Calculations on F7 La1 Mo1 in Pmmn with r2SCAN+rVV10 yield a calculated direct band gap of 1.17 eV.
With r2SCAN+U, we obtain for F5 Ni1 Rb2 in P4/mmm a calculated direct band gap of 1.92 eV.
With r2SCAN+U, we obtain for F6 Fe2 Mn1 in P4₂/mnm a calculated direct band gap of 2.94 eV.
With HSE06, we obtain for potassium hexachlorotechnetate in Fm3̄m a calculated direct band gap of 3.26 eV.
Calculations on Fe1 Mo1 Nb1 O7 in R3 with r2SCAN yield a calculated direct band gap of 2.48 eV.
With r2SCAN0, we obtain for Al1 F6 Li1 Rb2 in Fm3̄m a calculated direct band gap of 11.49 eV, a density of 4.09 g/cm³ and a formation energy with respect to competing phases of 22 meV/atom.
With r2SCAN+U, we obtain for CaFeO2Cl in P21/m a calculated direct band gap of 1.69 eV.
With HSE06, we obtain for germania in I4/m a calculated direct band gap of 5.05 eV, a density of 5.12 g/cm³ and a formation energy with respect to competing phases of 50 meV/atom. In the lab, GeO2 (phase not stated) shows a density of 4.25 g/cm³. In the lab, GeO2 (rutile, P42/mnm) shows a band gap of 4.68 eV (10 K, optical absorption).
With HSE06, we obtain for Os1 P4 Si2 in Cmc2₁ a calculated direct band gap of 1.26 eV.
Calculations on BeClF in I-4 with r2SCAN0 yield a calculated direct band gap of 8.90 eV, a density of 2.00 g/cm³ and a formation energy with respect to competing phases of 21 meV/atom.
With HSE06, we obtain for Sn1 Te5 Tl2 Y2 in R3m a calculated direct band gap of 1.45 eV.
Calculations on barium monoferrite in Ima2 with r2SCAN+U yield a calculated direct band gap of 3.56 eV.